DFT results

- chalcopyrite-type ZnSnSb₂: r2SCAN0 ΔEf -0.2 eV atom⁻¹
- Ba₄Ru₃O₁₀ (No. 64): RPBE ΔEf -1.8 eV atom⁻¹
- alpha-GeSe (Pnma): AM05 ΔEf -0.2 eV atom⁻¹; vs lab value: formation enthalpy -50.3 kJ/mol (298.15 K)
- β-AgI: HSEsol ΔEf -0.4 eV atom⁻¹; vs lab value: formation enthalpy -14.9 kcal/mol, or -0.323 eV/atom (hexagonal)
- m-LaNbO₄: HSEsol ΔEf -3.3 eV atom⁻¹
- Heusler Co2FeGe (Fm-3m): r2SCAN+D3 ΔEf -0.2 eV atom⁻¹; vs lab value: formation enthalpy -46.39 kJ/mol (powder, 298 K, high-temperature direct synthesis calorimetry)
- rock-salt NaBr (Fm-3m): HSEsol ΔEf -1.7 eV atom⁻¹; vs lab value: formation enthalpy -1.873 eV/atom (B1, 298 K)
- cubic elpasolite Cs₂KMnF₆: revTPSS ΔEf -2.7 eV atom⁻¹
- trirutile-type NiTa₂O₆: revTPSS ΔEf -2.3 eV atom⁻¹
- CsB₃O₅ (No. 19): vdW-DF2 ΔEf -2.6 eV atom⁻¹
- Cs2CrO4 (Pnma): RPBE ΔEf -2.0 eV atom⁻¹; vs lab value: formation enthalpy -1429 kJ/mol (orthorhombic)
- cubic GeTe: HSE06, corrected for spin-orbit coupling ΔEf 0.0 eV atom⁻¹; vs lab value: GeTe (R3m): formation enthalpy -7.8 kcal/mol, or -0.169 eV/atom (298 K)